As1 B4 In2 P1 Sb4 (#8) was studied in DFT (r2SCAN), where its volume equals 20.9 Å³ per atom.

Within DFT (r2SCAN), Al1 Ga4 N2 P3 (#160) is found to have a volume of 16.3 Å³ per atom.

Within rVV10, C4H6Se2 (#14) is found to have a volume of 12.7 Å³ per atom.

C12H4I4O2S4 (P-1) was studied in r²SCAN+D3(BJ)-ATM, where its volume equals 17.1 Å³ per atom. Experimentally, it has a volume of 17.76 Å³/atom (300 K, diffraction).

Within optB88-vdW, Si1 Ta6 W1 (#200) is found to have a volume of 17.4 Å³ per atom.

Within DFT (PBEsol), B1 C3 Co2 (#69) is found to have a volume of 7.6 Å³ per atom.

Ga2 Mn1 Se4 (#82) was studied in hybrid DFT (HSE06), where its volume equals 25.6 Å³ per atom. In experiments on it, the volume is 24.76 Å³/atom (diffraction).

Al4 Co2 Ir1 Pt1 (#166) was studied in hybrid DFT (HSE06), where its volume equals 13.1 Å³ per atom.